First-principles data

* InAl2P3 (#156): HSE calculated smallest direct gap 2.962 eV
* ordered AlP0.5Sb0.5 (#166): LDA formation energy -0.19 eV per atom
* AuInSn (#216): WC density of states within about 0.2 eV of the Fermi level 0.339 states/eV per atom, mean Fermi velocity 10.84 10⁵ m/s
* Zr4Nb3N7 (#12): LDA density of states within about 0.4 eV of the Fermi level 0.364 states/eV per atom
* gray selenium (Se), biaxial ε_∥ = +0.5%, (0001) plane: PBE+D3(BJ) energy relative to the unstrained cell 0.067 meV/atom, mean in-plane stress, positive in tension 0.149 GPa
* Sn2SbI (#187): GGA-PBEsol (remark: doubtful: differences from other cells or methods may come from unequal k-meshes, smearings or other settings) shear modulus (Hill average) 16.14 GPa, Young's modulus (Hill average) 41.94 GPa, elastic constant C11 45.95 GPa, elastic constant C12 21.91 GPa, elastic constant C13 29.87 GPa, elastic constant C33 70.14 GPa
* Ti4Al2CN (#164), biaxial ε_∥ = -2.4%, (10-10) plane: GGA-PBEsol volume 12.8 Å³ per atom
* In2ScBN4 (Cm), on the lattice of Ga2ScBN4: LDA calculated band gap 1.12 eV
* SnSb2S2Te2, atomically thin sheet, biaxial in-plane strain ε = -0.5%: HSE06@PBE calculated smallest direct gap 0.567 eV
* Al4TeSeS2 (P3m1), -0.75% uniaxial strain along [1-100]: PBE+D3(BJ) mean transverse strain 0.170 %
* ordered HgSe0.5Te0.5 (#123): GGA-PBE density of states within about 0.2 eV of the Fermi level 0.537 states/eV per atom, mean Fermi velocity 6.897 10⁵ m/s
* alpha′-Ag3In (#221): GGA-PBE mean Fermi velocity 11.82 10⁵ m/s
* FeNi2ReO6 (#146): PBE+U lattice constant a 5.117 Å, lattice constant c 13.99 Å
* ordered Hf0.5Zr0.5 (#187), biaxial ε_∥ = -1.5%, (0001) plane: PET-OMat-S (machine-learned potential) energy relative to the unstrained cell 5.963 meV/atom, mean in-plane stress, positive in tension -2.802 GPa
* CdI2-type MgI2, biaxial ε_∥ = +1.2%, (0001) plane: PBE+D3(BJ) (remark: without LO-TO splitting) highest zone-center phonon 259 cm⁻¹
* CuCo2Ni (#156): PET-OMat-S (machine-learned potential) volume 11.0 Å³ per atom
* InGaZnO4 (#160): PET-MAD-S 1.6+D3(BJ) (machine-learned potential) lowest optical phonon at the zone centre (negative if imaginary) 90.47 cm⁻¹
* Y2PdZnSn4 (#123): LDA density of states within about 0.2 eV of the Fermi level 0.428 states/eV per atom
* w-BN (P63mc), -0.75% biaxial strain in the (0001) plane: GW (G₀W₀@PBEsol) calculated band gap 6.68 eV; vs experimental value: unstrained BN (hexagonal, P63/mmc): band gap = 5.95 eV (single crystal, direct)
* C15 HfZn2: GGA-PBEsol density of states within about 0.2 eV of the Fermi level 1.164 states/eV per atom, shear modulus (Hill average) 64.17 GPa, Young's modulus (Hill average) 164.5 GPa, elastic constant C11 210.5 GPa, elastic constant C12 83.27 GPa, elastic constant C44 64.54 GPa
* NbHfO4 (#65): r²SCAN formation energy -3.18 eV per atom
* Ga3PAs2 (Imm2): PW91 lowest optical phonon at the zone centre (negative if imaginary) 75.72 cm⁻¹
* Hf2TiNbN4 (#47): rev-vdW-DF2 calculated band gap 0.00 eV
* KMn2As2O8 (#148): PBE+U largest spin moment on one atom 4.360 μB
* TiAg3Al8 (#21): MACE-MPA-0 (machine-learned potential) formation energy 0.05 eV per atom
* Pb2ZrSnO6 (#25), biaxial ε_∥ = -0.5%, (001) plane: PET-OMAD-S (machine-learned potential) volume 14.0 Å³ per atom
* ordered Ba0.5Sr0.5TiO3 (#38), -3% uniaxial strain parallel to [001]: GGA-PBEsol longest distance from O to its first shell of neighbours 2.023 Å, mean transverse strain 0.567 %
* ordered In0.75Al0.25P (#8), -2.4% uniaxial strain parallel to [001]: vdW-DF-cx energy relative to the unstrained cell 3.981 meV/atom, uniaxial stress, positive in tension -2.120 GPa
* ordered Cd0.25Zn0.75S (#156), -2.4% uniaxial strain parallel to [1-100]: HSE06@PBE calculated band gap 2.60 eV; vs experimental value: Cd0.25Zn0.75S (alloy, P63mc): band gap = 3.2 eV (film, optical absorption)
* CdSnO3 (R32), +1% biaxial strain in the (11-20) plane: GGA-PBE strain normal to the (11-20) plane -1.003 %
* Ag2TaAsO6 (R-3): GGA-PBE formation energy -1.28 eV per atom
* spinel CdCr2Se4 (Fd-3m): SCAN magnetic moment 0.86 μB per atom; vs experimental value: saturation moment per atom = 0.803 μB (spinel)